Simulation summary

The As_Se defect (next to 3 Nb) in NbMoSe4 (space group P-6m2, No. 187) (dopant: As, 2.78%) was studied in PBE+D3(BJ), where its lattice parameter along the a axis equals 3.365 Å, its lattice constant c equals 12.22 Å, its average distance from the dopant site to its 3 nearest neighbors equals 2.577 Å and its per-atom volume change ΔV/V0 equals -0.420 %.
The Va_Ge× defect (site 2 of 2) in GeSi2N4 (space group Pm, No. 6) (42-atom supercell) was studied in DFT-PBEsol, where its mean outward displacement of first-shell atoms from the defect site equals 0.007 Å and its largest displacement of a host atom equals 0.202 Å.
In2GaAlAs4 (space group Cm, No. 8) was studied in DFT (LDA), where its lattice parameter along the a axis equals 7.142 Å, its lattice constant b equals 4.127 Å, its lattice constant c equals 13.71 Å, its density equals 5.226 g/cm3, its nearest-neighbor distance averaged over all atoms equals 2.494 Å and its mean nearest-neighbour (NN) distance of arsenic for a coordination number of 4 equals 2.529 Å.
The (110) surface of Al2Cu (space group Immm) (9.0 Å film) was studied in DFT-PBE, where its near-Fermi-level density of states (DOS, window half-width ≈ 0.2 eV) equals 0.322 states/eV per atom.
Within DFT-PBE, the (001) surface of ZrTiO4 (space group P2/c) (10.3 Å film) is found to have a calculated band-gap energy of 2.37 eV. Experiment gives bulk ZrTiO4 (alloy, Pbcn) a band gap of 3.65 eV (diffuse reflectance at room temperature).
a (0 1 0)-oriented ZrMo2N3 surface (space group Cmc21, No. 36) (15.0 Å slab) was studied in DFT-PBEsol, where its γ_surf equals 1.94 J m-2.
The (110) surface of 3C-SiC (space group F-43m) (7.7 Å film, hydrogen-capped) was studied in DFT-r2SCAN, where its calculated minimum vertical band gap equals 2.606 eV. Experimentally, bulk SiC (cubic, F-43m) has a smallest direct gap of 6.0 eV (300 K).
InGaSe2 (space group R3m, No. 160) was studied in PBE+D3(BJ), where its lattice parameter along the a axis equals 3.897 Å, its lattice constant c equals 24.37 Å, its density equals 5.324 g/cm3, its nearest-neighbor distance averaged over all atoms equals 2.570 Å and its mean interlayer spacing ⟨d⟩ equals 8.124 Å.
Zn5S3Te2 (space group C2, No. 5) was studied in SevenNet-0 (machine-learned potential), where its volume per atom equals 23.7 Å³/atom.
Ti2CoCu (space group P21/m, No. 11) was studied in DFT-PBEsol (remark: doubtful: it includes the strain energy of another functional's geometry), where its formation energy equals -0.14 eV per atom.
Within DFT-HSE06, a (11-20)-oriented Li2SnN2 surface (space group P-3m1, No. 164) (6.5 Å slab) is found to have a calculated minimum vertical band gap of 1.970 eV.
a (10-10)-oriented Ta2NbN3 surface (space group P-62c, No. 190) (4.5 Å slab) was studied in DFT-PBEsol, where its γ_surf equals 3.53 J m-2.
Within DFT-PBE, a (0 1 0)-oriented ZrTi7N4 surface (space group Amm2, No. 38) (7.0 Å slab) is found to have a near-Fermi-level density of states (DOS, window half-width ≈ 0.2 eV) of 0.880 states/eV per atom.
a (0 0 1)-oriented gamma-lithium aluminum oxide surface (4.7 Å slab) was studied in HSE06@PBE, where its EA equals 2.25 eV.
Within PBE+D3(BJ), the Bi_i× defect in ScBi2SbTe6 (space group Cm, No. 8) (30-atom supercell) is found to have a largest displacement of a host atom of 0.343 Å.
a (1 0 0)-oriented NaAlGe surface (space group P4/nmm, No. 129) (6.2 Å slab) was studied in DFT-PBE, where its near-Fermi-level density of states (DOS, window half-width ≈ 0.2 eV) equals 0.297 states/eV per atom.
A neutral In vacancy in InGaS2 (space group R3m) (28-atom cell, from the pure elements) was studied in MACE-MPA-0 (machine-learned potential) (remark: doubtful: it includes the strain energy of another functional's geometry), where its E_f equals 2.09 eV.
A (100) slab of magnesium fluoride (ca. 9 Å thick, outermost fluorine exchanged for chlorine) was studied in HSE06@PBE, where its calculated band-gap energy equals 4.68 eV.
The H_i× defect in cubic yttria (space group Ia-3, No. 206) (40-atom cell, Y-rich growth conditions) was studied in DFT-PBEsol, where its E_f equals 2.06 eV.
rocksalt tin(II) telluride was studied in DFT-PBE, where its lattice parameter along the a axis equals 6.396 Å. Measurements on it find a = 6.3 Å (rock salt).
Within DFT-PBE, a (0 0 1)-oriented MoPt2-type VNi2 surface (11.3 Å slab) is found to have a γ_surf of 2.95 J m-2.
Within PET-OMat-S+D3(BJ) (machine-learned potential), a nanosheet of BiSbSeTe2 (space group P2/m, No. 10) (1-layer-thick film) is found to have an energy of cleavage of 0.39 J m-2.
Within DFT-PBE, the (11-20) surface plane of geikielite (magnesium metatitanate) (space group R-3, No. 148) (10.1 Å slab) is found to have an EA of 3.89 eV.
Within MACE-MPA-0 (machine-learned potential), andalusite (Al2SiO5) is found to have a formation energy of -3.11 eV per atom. As measured, Al2SiO5 (Pnnm) has a formation enthalpy of -2590 kJ/mol, or -3.3554 eV/atom (andalusite, 298 K, assessed for consistency with phase equilibria).
Within DFT-r2SCAN, the Pb_Al defect (site 1 of 2) in D022 hafnium trialuminide (1 out of 27) is found to have a near-Fermi-level density of states (DOS, window half-width ≈ 0.4 eV) of 0.284 states/eV per atom.
Within DFT-PBE, a (1 1 0)-oriented rocksalt lead(II) telluride surface (space group Fm-3m, No. 225) (7.0 Å slab) is found to have an electron work function of 4.45 eV. As measured, PbTe (cubic, Fm-3m) has a work function of 5 eV (298 K).
Within DFT-r2SCAN, rock-salt BaSe (space group Fm-3m) is found to have a calculated band-gap energy of 2.39 eV. Measurements on it find a band gap of 3.58 eV.
In4GaAs5 (space group Cm, No. 8) was studied in DFT-PBEsol, where its volume per atom equals 27.2 Å³/atom.
a (1 1 1)-oriented bcc molybdenum surface (10.0 Å slab) was studied in DFT-PBE, where its near-Fermi-level density of states (DOS, window half-width ≈ 0.2 eV) equals 0.779 states/eV per atom.
The Va_Al× defect in α-sodium metaaluminate (biaxially strained by +1.2% in the (0001) plane (ordered-cell indices), supercell of 28 atoms) was studied in PBE+rVV10L, where its total spin moment ms of the cell equals 2.999 Bohr magnetons and its maximum spin magnetic moment on a single atom equals 0.337 Bohr magnetons.
Within DFT-PBEsol, the (110) surface of Ti2CN (space group P4/mmm) (8.5 Å film) is found to have a γ_surf of 1.62 J m-2.
Within DFT-PBEsol, a nanosheet of Ge4Te3S (remark: doubtful: it includes the strain energy of another functional's geometry) is found to have a formation energy of -0.02 eV per atom.